TiAgZnAl (F-43m) by DFT (PBEsol) => average volume per atom 15.5 A^3/atom
Zr3CN2 (P-62m) by PET-OMAD-S (machine-learned potential) => average volume per atom 12.4 A^3/atom
ordered Cs0.5Na0.5AgSe (P-3m1) by r2SCAN meta-GGA => average volume per atom 26.8 A^3/atom
bismuth sulfoiodide (P3m1) by SevenNet-0+D3(BJ) (machine-learned potential) => average volume per atom 31.3 A^3/atom; vs measured: BiSI (Pnma): volume 29.62 Å³/atom (diffraction)
Sr4AsBiO (I4mm) by MACE-MPA-0+D3(BJ) (machine-learned potential) => average volume per atom 29.1 A^3/atom
AuCuHgSnS4 (I-4) by DFT (PBEsol) => average volume per atom 22.2 A^3/atom
Y2SSe2 (Immm), (100) in-plane biaxial strain of +3% by DFT (PBEsol) => average volume per atom 28.2 A^3/atom
TlPbGaH6 (P3m1) by r²SCANh => average volume per atom 14.0 A^3/atom